Compound; Space group; Case; observed; Theory; Remark; Result
Ge2Si; P2_1; neutral missing Si atom (site 1 of 2), silicon-rich, 24 atoms/cell; -; MS2; doubtful: it includes the strain energy of another functional's geometry; E_form 2.54 eV
NbAsO5 (niobium oxide arsenate); P4/n; Ta-for-Nb substitution, 1 in every 8 substituted; -; r2SCAN meta-GGA; -; "computed largest Eg near the Fermi energy 3.671 eV; computed HOMO-LUMO gap 3.671 eV"
MgYAuAg; F-43m; (110) surface, 7.3 Å film; -; HSE06 hybrid DFT; -; computed bandgap 0.00 eV
Ga3Al2P4Sb(010) slab; Imm2; 4.0 Å slab; -; HSE06 hybrid DFT; -; EA 3.42 eV
Pt2Cu5Ge(100) slab; Pbam; 13.1 Å slab; -; r2SCAN meta-GGA; -; average DOS within approximately ±0.2 eV of the Fermi level 0.333 states/eV per atom
Pd2In(100) slab; Pnma; 11.3 Å slab; -; DFT (PBEsol); -; work function φ 4.39 eV
Sc4CuAuAg6; I4mm; -; -; SevenNet-0 (machine-learned potential); -; formation energy from the elements -0.37 eV per atom
Ba2GaAsP(100) slab; Pmmn; 6.4 Å slab; -; WC; -; work function φ 2.70 eV
CdO (cadmium oxide); Pm-3n; -; CdO (Fm-3m): volume 12.95 Å³/atom (diffraction); HSE06 hybrid DFT; -; atomic volume 20.3 Å³/atom
Ga3AlSe4; P6_3mc; neutral missing Se atom (site 3 of 4), supercell size: 48 atoms, reference: pure elements; -; PET-OMAD-S+D3(BJ) (machine-learned potential); -; E_form 2.69 eV
GdRu4Sn6(001) slab; I-42m; 9.8 Å slab; -; HSE06 hybrid DFT; -; magnetization M 0.65 μB/atom
TiMoSi; P31m; Nb-for-Ti substitution, 1 in every 9 substituted; -; HSE12s; -; average DOS within approximately ±0.4 eV of the Fermi level 0.585 states/eV per atom
Hf4ZrS10; C2/m; two-dimensional crystal, 2L; -; optB86b-vdW; -; ionization potential (IP) 6.50 eV
NbW4Mo; Amm2; (010) surface, 7.9 Å film; -; DFT (PBEsol); -; average DOS within approximately ±0.2 eV of the Fermi level 0.816 states/eV per atom
Ni8In; I4/mmm; (110) surface, 10.7 Å film; -; DFT (PBEsol); -; magnetization M 0.41 μB/atom
Si2Se; -; two-dimensional crystal; -; HSE12s; -; ionization potential (IP) 5.32 eV